HSE06+D3(BJ) gives S3 Se2 Te1 Ti3 [No. 146] (+3.6% uniaxial strain along [0001]) a calculated band gap of 0.00 eV.
DFT-r2SCAN predicts that Cd2 Hg4 S3 Se3 [No. 1] has a volume of 27.5 Å³/atom.
rev-vdW-DF2 gives PtIr2Cu3 intermetallic [No. 187] (+2.25% biaxial strain in the (0001) plane) (remark: doubtful) an energy relative to the unstrained cell of 18.51 meV/atom.
rev-vdW-DF2 gives BaPdCuGa intermetallic [No. 160] a density of states within about 0.2 eV of the Fermi level of 0.619 states/eV per atom, a mean Fermi velocity of 5.219 10⁵ m/s, a shear modulus (Hill average) of 20.30 GPa, a Young's modulus (Hill average) of 54.08 GPa, an elastic constant C11 of 104.2 GPa and an elastic constant C12 of 49.07 GPa.
DFT-r2SCAN predicts that Bi1 Sb1 Sn1 Zn1 [No. 160] has a density of states within about 0.2 eV of the Fermi level of 0.162 states/eV per atom and a mean Fermi velocity of 5.484 10⁵ m/s.
DFT-PBEsol gives RbNaTa2O6 (rubidium sodium tantalum oxide) [No. 225] (remark: doubtful) a hole mass (harmonic mean over directions) of 1.504 m_e.
DFT-PBEsol predicts that elpasolite Cs2KGaF6 has a calculated band gap of 6.30 eV.
rVV10 gives Se1 Sn1 Te1 [No. 186] (on the lattice of TiSeTe) a density of states within about 0.2 eV of the Fermi level of 0.724 states/eV per atom.
Measurements on unstrained Zn2SiO4 (willemite, R-3) find a refractive index of 1.691 (at 589 nm). DFT-PBEsol gives zinc orthosilicate-III (+0.5% biaxial strain in the (010) plane) a lowest optical phonon at the zone centre (negative if imaginary) of 66.06 cm⁻¹, a mean electronic relative permittivity of 3.232 and a long-wavelength refractive index (mean over directions) of 1.798.
DFT-r2SCAN predicts that NiAuSn [I4/mmm] (-1.5% uniaxial strain along [100]) (remark: without LO-TO splitting) has a highest zone-center phonon frequency of 200 cm-1.
SG4 predicts that CsKSe [P42/mmc] (on the lattice of CsKS) has a lowest optical phonon at the zone centre (negative if imaginary) of 48.92 cm⁻¹.
AM05 predicts that Ta4WMoAg2 intermetallic [No. 38] (on the lattice of Ta4WMoRu2) has a density of states within about 0.2 eV of the Fermi level of 0.758 states/eV per atom.
PET-OMat-S+D3(BJ) (machine-learned potential) predicts that HgZn4Se2Te3 [R3m] (-1.2% uniaxial strain along [11-20]) has an energy relative to the unstrained cell of 0.633 meV/atom and a uniaxial stress, positive in tension of -0.622 GPa.
SevenNet-l3i5 (machine-learned potential) gives ZrIrCoAl intermetallic [No. 216] a lowest optical phonon at the zone centre (negative if imaginary) of -46.98 cm⁻¹.
DFT-HSE06 gives KRbAl2Si2 (potassium rubidium aluminum silicide) [No. 99] a calculated band gap of 0.00 eV.
r2SCAN+SOC predicts that ScPt2Al3 intermetallic [No. 191] has a formation energy of -0.98 eV/atom.
SevenNet-l3i5 (machine-learned potential) gives Al2 B1 P3 [No. 156] (-0.5% biaxial strain in the (0001) plane) a volume of 17.3 Å³/atom.
DFT-r2SCAN gives LaRuNiP2 (lanthanum ruthenium nickel phosphide) [No. 119] a phonon-limited resistivity at 300 K of 140.2 μΩ cm.
DFT-r2SCAN predicts that HfTi2N2 (hafnium titanium nitride) [No. 71] has an electron-phonon coupling constant λ of 0.374 and an electrons' mean free path at 300 K of 6.839 nm.
r2SCAN+D3(BJ) gives 3R-tungsten(IV) sulfide (+1.2% shear strain between [11-20] and [1-100]) an energy relative to the unstrained cell of 0.800 meV/atom and a shear stress of 1.188 GPa.
TASK gives Ba6 S5 Te1 [No. 12] (remark: doubtful) a mean electron effective mass of 0.45 m_e.
DFT-HSE06 predicts that NaGaAs (sodium gallium arsenide) [No. 12] (-1% biaxial strain in the (001) plane) has a lattice constant a of 9.667 Å, a lattice constant b of 3.970 Å, a lattice constant c of 7.347 Å, a density of 4.005 g/cm³, a mean distance to the nearest neighbour of 2.646 Å and a shortest distance from As to its first shell of neighbours of 2.517 Å.
PET-MAD-S 1.6 (machine-learned potential) gives Ti3Mo3IrAl intermetallic [No. 146] a volume of 15.4 Å³/atom.
PET-MAD-S 1.6 (machine-learned potential) predicts that Au2Cu3In intermetallic [No. 189] has a shear modulus (Hill average) of 29.94 GPa, a Young's modulus (Hill average) of 82.88 GPa, an elastic constant C11 of 146.0 GPa, an elastic constant C12 of 110.2 GPa, an elastic constant C13 of 93.79 GPa and an elastic constant C33 of 186.7 GPa.
DFT-r2SCAN gives LuScTa2O8 (lutetium scandium tantalum oxide) [No. 5] a volume of 11.4 Å³/atom.
vdW-DF3-opt2 predicts that RbVN2 (rubidium vanadium nitride) [No. 227] has a longitudinal speed of sound in a polycrystal of 6.414 km/s, a transverse speed of sound in a polycrystal of 3.106 km/s and an elastic Debye temperature of 399.5 K.
PET-OMAD-S (machine-learned potential) predicts that Al1 H1 P1 Rb1 [No. 186] (-1.5% biaxial strain in the (0001) plane) (remark: without LO-TO splitting) has a highest zone-center phonon frequency of 1653 cm-1.
DFT-r2SCAN gives BaPbO3 [R-3] a static dielectric constant of 14.5.
MGGAC gives Cu2CoCrO4 (copper cobalt chromium oxide) [No. 12] (+2.4% biaxial strain in the (001) plane) (remark: doubtful: the run may have ended in a false, metastable or unconverged electronic or spin state) a net magnetic moment of 0.25 μB/atom.
As measured, unstrained Pt (Fm-3m) has a volume of 15.09 Å³/atom (diffraction). DFT-HSE06 gives Pt [Fm-3m] (+1% uniaxial strain along [001]) a volume of 15.2 Å³/atom.
MACE-MPA-0 (machine-learned potential) predicts that Ga2 S1 Te2 [No. 8] has a volume of 29.9 Å³/atom.
DFT-r2SCAN predicts that Mn3PdPt2Ni6 intermetallic [No. 12] has a mean distance from Pt to its 12 nearest neighbours of 2.607 Å and a mean distance from Pd to its 12 nearest neighbours of 2.609 Å.